First-principles data

harmonic phonons (r2SCAN+U, with PBEsol+U's Born charges) gives Ca2FeMo3O12 (I41/a) (element: Fe) a softest zone-centre optic mode frequency (r²SCAN+U, negative when imaginary) of 29 1/cm, a highest Γ-point phonon frequency without LO-TO splitting (r2SCAN+U) of 916 1/cm, a lowest phonon frequency at cell-doubling wave vectors (r2SCAN+U, negative if imaginary) of 16 1/cm, a frequency of the most unstable phonon mode from r²SCAN+U (negative, or 0 if all modes are stable) of 0 1/cm, a highest r2SCAN+U phonon frequency of 916 1/cm and a centroid of the r2SCAN+U phonon DOS of 372 1/cm.
harmonic phonons (r2SCAN+U, with PBEsol+U's Born charges) predicts that corundum-type Cr₂O₃ has a softest zone-centre optic mode frequency (r²SCAN+U, negative when imaginary) of 259 1/cm, a highest Γ-point phonon frequency without LO-TO splitting (r2SCAN+U) of 678 1/cm, a lowest phonon frequency at cell-doubling wave vectors (r2SCAN+U, negative if imaginary) of 154 1/cm, a frequency of the most unstable phonon mode from r²SCAN+U (negative, or 0 if all modes are stable) of 0 1/cm, a highest r2SCAN+U phonon frequency of 704 1/cm and a centroid of the r2SCAN+U phonon DOS of 427 1/cm.
r2SCAN+U, harmonic gives Ba₂SrMoO₆ (barium strontium molybdenum oxide) (P2₁/c) (element: Sr) a softest zone-centre optic mode frequency (r²SCAN+U, negative when imaginary) of 43 1/cm, a highest Γ-point phonon frequency without LO-TO splitting (r2SCAN+U) of 781 1/cm, a lowest phonon frequency at cell-doubling wave vectors (r2SCAN+U, negative if imaginary) of 32 1/cm, a frequency of the most unstable phonon mode from r²SCAN+U (negative, or 0 if all modes are stable) of 0 1/cm, a highest r2SCAN+U phonon frequency of 781 1/cm and a centroid of the r2SCAN+U phonon DOS of 278 1/cm.
r2SCAN+U, harmonic predicts that YVO₄ (yttrium vanadium oxide) (I4₁/amd) (element: V) has a softest zone-centre optic mode frequency (r²SCAN+U, negative when imaginary) of 92 1/cm, a highest Γ-point phonon frequency without LO-TO splitting (r2SCAN+U) of 914 1/cm, a lowest phonon frequency at cell-doubling wave vectors (r2SCAN+U, negative if imaginary) of 62 1/cm, a frequency of the most unstable phonon mode from r²SCAN+U (negative, or 0 if all modes are stable) of 0 1/cm, a highest r2SCAN+U phonon frequency of 971 1/cm and a centroid of the r2SCAN+U phonon DOS of 390 1/cm. In the lab, YVO4 (I41/amd) shows a highest zone-centre phonon of 890 cm⁻¹ (spontaneous Raman).
r2SCAN+U, harmonic predicts that beta-TiLi₂O₃ (C2/c) has a softest zone-centre optic mode frequency (r²SCAN+U, negative when imaginary) of 91 1/cm, a highest Γ-point phonon frequency without LO-TO splitting (r2SCAN+U) of 737 1/cm, a lowest phonon frequency at cell-doubling wave vectors (r2SCAN+U, negative if imaginary) of 64 1/cm, a frequency of the most unstable phonon mode from r²SCAN+U (negative, or 0 if all modes are stable) of 0 1/cm, a highest r2SCAN+U phonon frequency of 775 1/cm and a centroid of the r2SCAN+U phonon DOS of 387 1/cm.
r2SCAN+U, harmonic predicts that TiO2-OI (Pbca) has a softest zone-centre optic mode frequency (r²SCAN+U, negative when imaginary) of 121 1/cm, a highest Γ-point phonon frequency without LO-TO splitting (r2SCAN+U) of 841 1/cm, a lowest phonon frequency at cell-doubling wave vectors (r2SCAN+U, negative if imaginary) of 74 1/cm, a frequency of the most unstable phonon mode from r²SCAN+U (negative, or 0 if all modes are stable) of 0 1/cm, a highest r2SCAN+U phonon frequency of 842 1/cm and a centroid of the r2SCAN+U phonon DOS of 412 1/cm. Experimentally, TiO2 (rutile, P42/mnm) has a highest zone-centre phonon of 826 cm⁻¹ (single crystal, B2g mode).
r2SCAN+U, harmonic gives Li4MoO5 (I4) a softest zone-centre optic mode frequency (r²SCAN+U, negative when imaginary) of 209 1/cm, a highest Γ-point phonon frequency without LO-TO splitting (r2SCAN+U) of 781 1/cm, a lowest phonon frequency at cell-doubling wave vectors (r2SCAN+U, negative if imaginary) of 95 1/cm, a highest r2SCAN+U phonon frequency of 869 1/cm, a centroid of the r2SCAN+U phonon DOS of 392 1/cm and an ω_upper/ω_lower of the lowest-lying phonon gap (r2SCAN+U, 1 if none) of 1.1.
r2SCAN+U, harmonic predicts that LaCuO3 (Pnma) has a softest zone-centre optic mode frequency (r²SCAN+U, negative when imaginary) of 71 1/cm, a highest Γ-point phonon frequency without LO-TO splitting (r2SCAN+U) of 587 1/cm, a lowest phonon frequency at cell-doubling wave vectors (r2SCAN+U, negative if imaginary) of 53 1/cm, a frequency of the most unstable phonon mode from r²SCAN+U (negative, or 0 if all modes are stable) of 0 1/cm, a highest r2SCAN+U phonon frequency of 611 1/cm and a centroid of the r2SCAN+U phonon DOS of 311 1/cm.
r2SCAN+U, harmonic predicts that GaVO4 (C2221) (element: V) has a softest zone-centre optic mode frequency (r²SCAN+U, negative when imaginary) of -5 1/cm, a highest Γ-point phonon frequency without LO-TO splitting (r2SCAN+U) of 1010 1/cm, a lowest phonon frequency at cell-doubling wave vectors (r2SCAN+U, negative if imaginary) of 16 1/cm and a highest r2SCAN+U phonon frequency of 1027 1/cm.
r2SCAN+U, harmonic gives AgPb2Zn2GaW2O12 (I41/acd) a softest zone-centre optic mode frequency (r²SCAN+U, negative when imaginary) of -7 1/cm, a highest Γ-point phonon frequency without LO-TO splitting (r2SCAN+U) of 840 1/cm, a lowest phonon frequency at cell-doubling wave vectors (r2SCAN+U, negative if imaginary) of 12 1/cm and a highest r2SCAN+U phonon frequency of 840 1/cm.
harmonic phonons (r2SCAN+U, with PBEsol+U's Born charges) gives FeSb(P2O7)2 (Pna21) a softest zone-centre optic mode frequency (r²SCAN+U, negative when imaginary) of 56 1/cm, a centroid of the r2SCAN+U phonon DOS of 522 1/cm, a zero-point vibrational energy (ZPVE) calculated with r2SCAN+U of 97.2 meV/atom, a highest r2SCAN+U phonon frequency of 1301 1/cm, a r2SCAN+U rms vibrational amplitude of Fe per Cartesian direction at 0 K of 0.0407 Å and a r2SCAN+U mean force constant of Fe of 238 N/m.
harmonic phonons (r2SCAN+U, with PBEsol+U's Born charges) gives Sr2HoMoO6 (P21/c) a softest zone-centre optic mode frequency (r²SCAN+U, negative when imaginary) of 81 1/cm, a centroid of the r2SCAN+U phonon DOS of 296 1/cm, a zero-point vibrational energy (ZPVE) calculated with r2SCAN+U of 55.1 meV/atom, a highest r2SCAN+U phonon frequency of 787 1/cm, a r2SCAN+U rms vibrational amplitude of Sr per Cartesian direction at 0 K of 0.0422 Å and a r2SCAN+U mean force constant of Sr of 101 N/m.
harmonic phonons (r2SCAN+U, with PBEsol+U's Born charges) gives KCoMn₂O₆ (potassium cobalt manganese oxide) (P-31m) (element: K) a softest zone-centre optic mode frequency (r²SCAN+U, negative when imaginary) of 73 1/cm, a highest Γ-point phonon frequency without LO-TO splitting (r2SCAN+U) of 651 1/cm, a lowest phonon frequency at cell-doubling wave vectors (r2SCAN+U, negative if imaginary) of 27 1/cm, a frequency of the most unstable phonon mode from r²SCAN+U (negative, or 0 if all modes are stable) of 0 1/cm, a highest r2SCAN+U phonon frequency of 691 1/cm and a centroid of the r2SCAN+U phonon DOS of 417 1/cm.
harmonic phonons (r2SCAN+U+rVV10, with PBEsol+U's Born charges) gives Ta₂ZrMnCs₂O₆F₆ (C2/m) a softest zone-centre optic mode frequency (r²SCAN+U, negative when imaginary) of -55 1/cm, a highest Γ-point phonon frequency without LO-TO splitting (r2SCAN+U) of 930 1/cm, a lowest phonon frequency at cell-doubling wave vectors (r2SCAN+U, negative if imaginary) of -50 1/cm, a frequency of the most unstable phonon mode from r²SCAN+U (negative, or 0 if all modes are stable) of -55 1/cm and a highest r2SCAN+U phonon frequency of 933 1/cm.